DFT results

crystal & symmetry & system & measured & functional & remark & result \\
\hline
PdIr2 & #139 & - & - & GGA-PBE & - & density of states N(E) averaged over approximately E_F ± 0.2 eV 1.335 states/eV per atom \\
Fe3Ni2Co & #156 & - & - & r²SCAN & - & density of states N(E) averaged over approximately E_F ± 0.2 eV 0.707 states/eV per atom; spin polarization near the Fermi level -63.82 %; largest atomic spin magnetic moment 2.897 μ_B \\
PtPdGe2 & P21/m & +3% uniaxial strain along [010] & - & GGA-PBE & - & density of states N(E) averaged over approximately E_F ± 0.2 eV 0.261 states/eV per atom \\
B2 AgF & - & (001)-plane biaxial strain: +2% & - & GGA-PBE & doubtful & density of states N(E) averaged over approximately E_F ± 0.2 eV 0.111 states/eV per atom \\
AlGaNSb & #25 & - & - & LDA & - & density of states N(E) averaged over approximately E_F ± 0.2 eV 0.314 states/eV per atom; average v_F 7.584 10⁵ m/s \\
MoP & #187 & - & - & revPBE & - & density of states N(E) averaged over approximately E_F ± 0.2 eV 0.385 states/eV per atom; average v_F 6.271 10⁵ m/s \\
Co3RhFe4 & #123 & (001)-plane biaxial strain: -1.2% & - & LDA & - & density of states N(E) averaged over approximately E_F ± 0.2 eV 1.028 states/eV per atom; spin polarization near the Fermi level -60.96 %; largest atomic spin magnetic moment 2.694 μ_B \\
Al2FeCrGe2 & #115 & (100) in-plane biaxial strain of +3%, no out-of-plane cell relaxation & - & GGA-PBE & - & density of states N(E) averaged over approximately E_F ± 0.2 eV 0.439 states/eV per atom; spin polarization near the Fermi level -38.24 %; largest atomic spin magnetic moment 1.808 μ_B \\
InBAsP & Pmm2 & - & - & SCAN & doubtful & density of states N(E) averaged over approximately E_F ± 0.2 eV 0.040 states/eV per atom \\
CoRh & #166 & under 8 GPa & - & r²SCAN & - & density of states N(E) averaged over approximately E_F ± 0.2 eV 1.028 states/eV per atom; average v_F 4.211 10⁵ m/s; spin polarization near the Fermi level -60.31 %; largest atomic spin magnetic moment 2.086 μ_B \\
RhCo3 & Cmmm & - & - & GGA-PBEsol & - & density of states N(E) averaged over approximately E_F ± 0.2 eV 1.324 states/eV per atom; spin polarization near the Fermi level -57.13 %; largest atomic spin magnetic moment 1.902 μ_B \\
rock-salt LaS & #225 & - & - & r²SCAN & - & density of states N(E) averaged over approximately E_F ± 0.2 eV 0.544 states/eV per atom; average v_F 7.373 10⁵ m/s \\
GaB2N2Sb & Cm & at 2 GPa & - & optB88-vdW & - & density of states N(E) averaged over approximately E_F ± 0.2 eV 0.310 states/eV per atom \\
VFe2Co & P4/mmm & -1.5% uniaxial strain along [100] & - & LDA & doubtful & density of states N(E) averaged over approximately E_F ± 0.2 eV 1.063 states/eV per atom; average v_F 2.053 10⁵ m/s; spin polarization near the Fermi level -63.92 %; largest atomic spin magnetic moment 1.644 μ_B \\
Pd2LaSb2 & #129 & +3.38% [110]/[001] shear strain & - & r²SCAN & doubtful: the cells may differ in a second way, such as a distortion that only some of them made, so their differences needn't come from the stated change & density of states N(E) averaged over approximately E_F ± 0.2 eV 0.364 states/eV per atom; ΔE vs. the undeformed cell 1.537 meV per atom; σ_shear 0.885 GPa \\
ordered Sn1.5Si0.5C & #156 & - & - & rVV10 & - & density of states N(E) averaged over approximately E_F ± 0.2 eV 0.287 states/eV per atom \\
hcp Zn & - & uniaxial strain ε = +2% along [0001] & - & GGA-PBEsol & - & density of states N(E) averaged over approximately E_F ± 0.2 eV 0.186 states/eV per atom; σ_uniaxial (tensile > 0) 2.395 GPa \\
Cd2Zr & #139 & (001)-plane biaxial strain: +3% & - & LDA & - & density of states N(E) averaged over approximately E_F ± 0.2 eV 0.702 states/eV per atom; average v_F 4.888 10⁵ m/s \\
NiPd2CoGe4 & #6 & - & - & LAK & - & density of states N(E) averaged over approximately E_F ± 0.2 eV 0.276 states/eV per atom \\
LuIn3 & Pm-3m & -3.6% biaxial strain in the (001) plane & - & GGA-PBEsol & - & density of states N(E) averaged over approximately E_F ± 0.2 eV 0.441 states/eV per atom; ΔE vs. the undeformed cell 26.02 meV per atom; half-trace of the in-plane stress tensor (compression negative) -4.947 GPa \\
NiCuSe2S2 & P2/m & +1.5% uniaxial strain along [001] & - & r²SCAN & - & density of states N(E) averaged over approximately E_F ± 0.2 eV 0.529 states/eV per atom \\
Ta4HfC5 & #71 & uniaxial strain ε = -0.5% along [001] & - & GGA-PBE & - & density of states N(E) averaged over approximately E_F ± 0.2 eV 0.268 states/eV per atom; ΔE vs. the undeformed cell 0.524 meV per atom; σ_uniaxial (tensile > 0) -2.513 GPa \\
ordered W0.25Mo0.75 & #10 & - & - & AM05 & - & density of states N(E) averaged over approximately E_F ± 0.2 eV 0.557 states/eV per atom; average v_F 7.235 10⁵ m/s \\
hcp Ag & #194 & (10-10)-plane biaxial strain: -1.2% & - & optB88-vdW & - & density of states N(E) averaged over approximately E_F ± 0.2 eV 0.281 states/eV per atom; average v_F 13.54 10⁵ m/s; ΔE vs. the undeformed cell 2.224 meV per atom; half-trace of the in-plane stress tensor (compression negative) -1.809 GPa \\
HfZrCN & R3m & -1.5% biaxial strain in the (0001) plane & - & LDA & - & density of states N(E) averaged over approximately E_F ± 0.2 eV 0.239 states/eV per atom; average v_F 8.450 10⁵ m/s \\
NbSiC2 & #160 & - & - & vdW-DF & - & density of states N(E) averaged over approximately E_F ± 0.2 eV 0.472 states/eV per atom; average v_F 3.336 10⁵ m/s \\
FeBrCl & P4/nmm & - & - & optB86b-vdW & doubtful: the result may have an error that comes from the set-up or the analysis & density of states N(E) averaged over approximately E_F ± 0.2 eV 1.799 states/eV per atom; spin polarization near the Fermi level -97.97 % \\
Pb2ZrNbO6 & P4/mmm & +2% biaxial strain in the (001) plane & - & r²SCAN & - & density of states N(E) averaged over approximately E_F ± 0.2 eV 0.464 states/eV per atom; half-trace of the in-plane stress tensor (compression negative) 6.526 GPa \\
Pt2Al3 & P-3m1 & - & - & GGA-PBE & - & density of states N(E) averaged over approximately E_F ± 0.2 eV 0.176 states/eV per atom; ħω_p (directional average) 5.381 eV; Drude ħω_p (ab-plane component) 5.868 eV; bare c-axis plasma frequency ω_p,c 4.245 eV; direction-averaged ρλ 17.34 10⁻¹⁶ Ω m²; bulk resistivity × MFP, basal plane 14.59 10⁻¹⁶ Ω m² \\
ordered InTe0.5Se0.5 & #123 & under 1.5 GPa & - & rev-vdW-DF2 & doubtful: the k-mesh, or the interpolation on it, may be too coarse & density of states N(E) averaged over approximately E_F ± 0.2 eV 0.493 states/eV per atom; average v_F 6.872 10⁵ m/s \\
ordered Zr0.5Ti0.5Se2 & #10 & (100)-plane biaxial strain: -1.5% & - & GGA-PBEsol & doubtful & density of states N(E) averaged over approximately E_F ± 0.2 eV 0.189 states/eV per atom \\
half-Heusler MnNiSb & - & - & ordered moment = 3.85 μB (for Mn, XMCD sum rules) & GGA-PBE & - & density of states N(E) averaged over approximately E_F ± 0.2 eV 0.236 states/eV per atom; average v_F 8.314 10⁵ m/s; spin polarization near the Fermi level 98.46 %; largest atomic spin magnetic moment 3.824 μ_B \\